Simulation summary

Compound; Symmetry; Case; Functional; Remark; Result; measured
B2PAs; Pmc21, orthorhombic; -; PBEsol+D3(BJ); without LO-TO splitting; ω_max(Γ) 791 1/cm; -
ordered GaAs0.5Sb0.5; P3m1, trigonal; +2.4% [11-20] uniaxial strain; DFT (r2SCAN); -; calculated band gap Eg 0.00 eV; unstrained GaAs0.5Sb0.5 (alloy, F-43m): band gap = 0.81 eV
Y2LuAlO6; R-3, rhombohedral; -2% (10-10) biaxial strain; DFT (PBEsol); -; "elastic strain energy 8.406 meV/atom; average in-plane normal stress (+ tensile, − compressive) -5.704 GPa"; -
Ag2GaBO4; I-4, tetragonal; +0.75% (001) biaxial strain; hybrid DFT (HSE06); -; lowest zone-centre optic mode frequency (negative when imaginary) 74.80 1/cm; -
MgSi2O5; Cmcm; on the lattice of MgTi2O5; DD-RSH-CAM+SOC; -; calculated lowest direct band-gap energy E_dir 6.471 eV; -
InP (indium phosphide); I4/m, tetragonal; under 1 GPa; SOGGA; -; volume 20.3 Å3/atom; InP (F-43m) at ambient pressure: volume = 25.27 Å³/atom (diffraction)
ordered Si0.5Ge0.5; Cm, monoclinic; under 3 GPa; GFN1-xTB (tight binding); without LO-TO splitting; ω_max(Γ) 459 1/cm; Si0.5Ge0.5 (diamond-type random alloy, Fd-3m): highest zone-centre phonon = 490 cm⁻¹ (film, 300 K, Raman scattering)
Zr2VIn3; R-3m, rhombohedral; -; PBEsol+DMFT; -; "maximum long-time d-shell magnetic moment in the paramagnetic phase 1.713 μ_B; largest instantaneous d-shell magnetic moment 2.530 μ_B; QP mass enhancement 2.548"; -
K2SrMg2S4; C2/m, monoclinic; -; DFT (r2SCAN); -; calculated lowest direct band-gap energy E_dir 3.191 eV; -
ordered Zn0.5Cd0.5S; I-42d, tetragonal; -; DFT (PBEsol); -; formation enthalpy -0.73 eV/atom; -
CsLaS2; R-3m, rhombohedral; -; DFT (r2SCAN); without LO-TO splitting; ω_max(Γ) 243 1/cm; -
Na3LuBrCl5; P1, triclinic; -; DFT (r2SCAN); -; "lowest zone-centre optic mode frequency (negative when imaginary) 60.96 1/cm; mean clamped-ion dielectric constant 2.609; mean long-wavelength refractive index 1.615"; -
Cu3AsS4; P-43m, cubic; -; HSE12; -; lowest zone-centre optic mode frequency (negative when imaginary) 68.51 1/cm; -
Ni2Ge (dinickel germanide); P63/mmc, hexagonal; +2% biaxial strain parallel to (0001), zero out-of-plane strain; DFT (PBEsol); -; lowest zone-centre optic mode frequency (negative when imaginary) 78.41 1/cm; -
Pt2Cu5Ni; I4/mmm; -; MACE-MPA-0 (machine-learned potential); -; "polycrystalline transverse sound velocity 2.193 km s⁻¹; θD^el 312.9 K"; -
BaCa4Cd; P4/mmm; -3% biaxial strain in the (001) plane; DFT (PBEsol); -; calculated band gap Eg 0.00 eV; -